We ran DFT (PBEsol) on ilmenite-type LiNbO3 (space group No. 148) (-0.75% isotropic strain within the (0001) plane) and found that its lattice constant a is 5.154 Å, its lattice constant c is 14.19 Å, its density is 4.511 g/cm³, its mean distance to the nearest neighbour is 1.929 Å, its shortest distance from Li to its first shell of neighbours is 2.116 Å and its longest distance from Li to its first shell of neighbours is 2.225 Å. In the lab, unstrained LiNbO3 (R-3) shows a = 5.212, c = 14.356 Å (powder, Powder X-ray Rietveld refinement). In the lab, unstrained LiNbO3 (R3c) shows a density of 4.64 g/cm³ (298 K).